When RuAl₂ (space group Fddd) (pressure: 3 GPa) is calculated with HSE06 hybrid DFT (remark: without LO-TO splitting), the highest-frequency Γ mode without LO–TO splitting is 489 1/cm.
When Mg₃S₂Se (space group R3m) is calculated with r2SCAN meta-GGA (remark: without LO-TO splitting), the highest-frequency Γ mode without LO–TO splitting is 372 1/cm.
When zinc-blende GaN (pressure: 12 GPa) is calculated with GFN1-xTB (tight binding) (remark: without LO-TO splitting), the highest-frequency Γ mode without LO–TO splitting is 477 1/cm. Measurements on GaN (F-43m) at ambient pressure find a highest zone-centre phonon of 552 cm⁻¹.
We ran HSE06 hybrid DFT on Cd5SnS5Te (space group P3m1) (remark: without LO-TO splitting) and found that its highest-frequency Γ mode without LO–TO splitting is 257 1/cm.
When TaW₃Mo₄ (space group Pmmm) is calculated with HSE12s (remark: without LO-TO splitting), the highest-frequency Γ mode without LO–TO splitting is 278 1/cm.
We ran r2SCAN+D3(BJ) on HfPt2Te6 (space group R-3) (remark: without LO-TO splitting) and found that its highest-frequency Γ mode without LO–TO splitting is 178 1/cm.
When Ca₂SiF₈ (space group C2/m) (in the unit cell of Sr₂SiF₈) is calculated with r2SCAN meta-GGA (remark: without LO-TO splitting), the highest-frequency Γ mode without LO–TO splitting is 770 1/cm.
When InGa3Se4Te2 (space group Cm) is calculated with HSE06 hybrid DFT (remark: without LO-TO splitting), the highest-frequency Γ mode without LO–TO splitting is 282 1/cm.
When VPdSi₂ (space group P4/mmm) is calculated with DFT (PBEsol) (remark: without LO-TO splitting), the highest-frequency Γ mode without LO–TO splitting is 348 1/cm.
We ran HSE12 on delta-AuSn (space group P63/mmc) (+1% uniaxial strain along [0001], other dimensions held) (remark: without LO-TO splitting) and found that its highest-frequency Γ mode without LO–TO splitting is 147 1/cm.
When ordered Sr₀.₅Ca₀.₅YAu₂Zn₂ (space group C2/m) (+2.4% biaxial strain parallel to (001), zero out-of-plane strain) is calculated with r2SCAN meta-GGA (remark: without LO-TO splitting), the highest-frequency Γ mode without LO–TO splitting is 171 1/cm.
When LiYCl₄ (space group C2/m) (-1% axial strain in the [010] direction) is calculated with HSE06+D3 (remark: without LO-TO splitting), the highest-frequency Γ mode without LO–TO splitting is 312 1/cm.